Calculated properties

Task: estimate the rev-vdW-DF2 result for SnGeO3 in Cmcm.
Answer: cell volume per atom 12.6 Å³/atom

Task: estimate the PBEsol result for monoclinic Mg2Zn8Se2TeS7 in Pm, #6.
Answer: cell volume per atom 21.3 Å³/atom

Experiment gives Ag3Sn (Pmmn) a volume of 18.49 Å³/atom (diffraction).
Task: estimate the PBEsol result for hexagonal Ag3Sn in P6_3/mmc, #194.
Answer: cell volume per atom 18.2 Å³/atom

Task: estimate the MACE-MPA-0 (machine-learned potential) result for orthorhombic LaNi2PN in Cmcm, #63.
Answer: cell volume per atom 13.6 Å³/atom

Task: estimate the HSE06 result for monoclinic ZnBi2O4 in C2/m, #12.
Answer: cell volume per atom 15.2 Å³/atom

Task: estimate the rev-vdW-DF2 result for triclinic YAsS4 in P-1, #2.
Answer: cell volume per atom 24.3 Å³/atom

Q: What does MACE-MPA-0 (machine-learned potential) give for orthorhombic CdZn3STe3 in Amm2, #38?
A: The cell volume per atom is 28.8 Å³/atom.

Task: estimate the r²SCAN result for orthorhombic Sc4P3S in Cmmm, #65.
Answer: cell volume per atom 18.5 Å³/atom

Q: What does EAM (force field) give for W4Pt5Cu in P4/mmm?
A: The cell volume per atom is 15.9 Å³/atom.

Q: What does HSE06 give for monoclinic LaRuPbSi in P2_1/m, #11?
A: The cell volume per atom is 22.1 Å³/atom.

Q: What does PET-OMat-S (machine-learned potential) give for orthorhombic Fe3CoPdNi3 in Pmm2, #25?
A: The cell volume per atom is 11.7 Å³/atom.

Task: estimate the PBEsol result for LaNi2BiAs in P4/nmm.
Answer: cell volume per atom 19.0 Å³/atom